Simulation summary

Compound & Space group & System & lab value & Theory & Remark & Result \\
\hline
Ga13C2 & R-3m, rhombohedral & (0001) slab, 11.9 Å thin film & - & DFT (PBEsol) & - & calculated E_gap 0.00 eV \\
BaSnO2 & P21/c, monoclinic & - & - & DFT (PBEsol) & - & minimum nearest-neighbour distance 2.059 Å \\
2H-AlN & - & (10-10) slab, 8.1 Å thin film & AlN (P63mc): ionisation energy 9.5 eV (air-exposed epitaxial film, unchanged after sputter and anneal, synchrotron ARUPS) & revTPSS & - & ionization potential (IP) 5.64 eV \\
Sr2PbO4-type Cd2SnO4 & - & (010) slab, 14.9 Å thin film & - & DFT (PBEsol) & - & surface energy 0.96 J/m2 \\
thortveitite-type Mn2P2O7 & C2/m, monoclinic & - & - & DFT (PBEsol) & not the ground state & largest local magnetic moment (spin contribution) 4.107 μ_B \\
hexagonal ReB2 & - & (10-10) slab, 5.0 Å thin film & - & r2SCAN meta-GGA & - & calculated E_gap 0.00 eV \\
TaWMo2S8 & P3m1, trigonal & neutral V_S defect (site 2 of 8), 36 atoms per supercell & - & r2SCAN+D3(BJ) & - & DOS near EF (about ±0.4 eV) 0.136 states/eV per atom \\
Ga3Al2P2As3 & Cm, monoclinic & - & - & DFT (PBEsol) & - & unit cell dimension a 6.837 Å; unit cell dimension b 3.947 Å; unit cell dimension c 16.27 Å \\
NiO & Fm-3m & - & band gap 3.8 eV (rocksalt, reflectance) & rev-vdW-DF2 & doubtful & calculated E_gap 0.00 eV \\
Au & Fm-3m, cubic & - & - & DFT (PBEsol) & - & DOS near EF (about ±0.4 eV) 0.305 states/eV per atom \\
WSiC2 & P3m1 & neutral Si vacancy (site 1 of 2), 32-atom cell & - & DFT (PBEsol) & - & mean outward NN displacement Δr around the defect 0.198 Å; maximum host-atom displacement 0.226 Å \\
Fe3Co2 & Fmmm & - & - & PET-OMat-S (machine-learned potential) & - & V/N 11.4 Å3/atom \\
Na2NiO2 & C2/m, monoclinic & Ga_Ni defect, 1 out of 7 & - & BLYP & - & calculated largest gap near EF 0.376 eV; calculated energy gap between occupied and unoccupied states 0.124 eV \\
Al2PAs & Pmn21, orthorhombic & (110) slab, 10.2 Å thin film & - & r2SCAN meta-GGA & - & surface energy 0.83 J/m2 \\
pyrargyrite (Ag3SbS3) & - & - & - & DFT-LDA & - & calculated energy gap between occupied and unoccupied states 0.192 eV \\
Li2MgSi & P-43m, cubic & - & - & DFT (PBEsol) & - & unit cell dimension a 6.318 Å \\
η-TiNi3 & P63/mmc, hexagonal & (0001) slab, 10.3 Å thin film & - & PET-OMat-S (machine-learned potential) & - & surface energy 2.07 J/m2 \\
Cu2BrCl & Cm & - & - & DFT (PBE) & - & avg. distance from Cl to its 4 NNs 2.354 Å; avg. distance from Br to its 4 NNs 2.479 Å \\
NiAs-type NiBi & - & - & a = 4.078, c = 5.371 Å (NiAs type) & r2SCAN meta-GGA & - & unit cell dimension a 4.123 Å; unit cell dimension c 5.231 Å \\
Ba2BiSb2 & C2/m & neutral Sb vacancy, 25-atom cell, from the pure elements & - & optB88-vdW & - & E_form 0.84 eV \\
Pd5PtGe3 & Amm2, orthorhombic & - & - & DFT-LDA & - & avg. distance from Pt to its 4 NNs 2.633 Å \\
Mo2Pt3Pd & Pmm2 & (110) surface, 4.5 Å film & - & DFT (PBE) & - & DOS near EF (about ±0.2 eV) 0.838 states/eV per atom \\
PdGa5 & I4/mcm, tetragonal & neutral V_Pd defect, Pd-rich case, periodic cell with 24 atoms & - & PET-OMAD-S (machine-learned potential) & - & E_form 1.94 eV \\
LiIO3 & P3, trigonal & - & - & r2SCAN meta-GGA & - & unit cell dimension a 5.457 Å; unit cell dimension c 5.104 Å \\